Computed values

CuAu-ordered CuInS2 (#115) | r²SCAN | compression modulus: 74 GPa [measured: CuInS2 (I-42d): bulk modulus 75 GPa]
Cu2SiSe3 (#9) | r²SCAN | lattice contribution to the thermal conductivity at 300 K, maximized over direction (Boltzmann equation, r2SCAN functional): 3.87 W/m-K
SrZn2O3 (#71) | HSE | calculated direct band gap: 3.62 eV | calculated density: 5.96 g/cm^3 | decomposition energy ΔE_d (compound minus competing phases): 45 meV/atom
MgHg2Se3 (#44) | AMSET without the carriers' screening of phonons (r2SCAN's bands fitted to HSE06's, with spin-orbit coupling) | AMSET-calculated hole mobility μ_h at 600 K: 8 cm²/(V s) | maximum p-type power factor at 600 K from AMSET: 9.1 μW/(cm K²) | p-type Seebeck coefficient S (10¹⁹ cm⁻³, 600 K, AMSET): 423 μV/K | peak p-type ZT at 600 K with an assumed lattice thermal conductivity: 0.37 | AMSET hole mobility along the second-best axis at 600 K: 6 cm²/(V s) | polar optical phonon scattering rate of holes in the pure crystal at 600 K: 274.6 per ps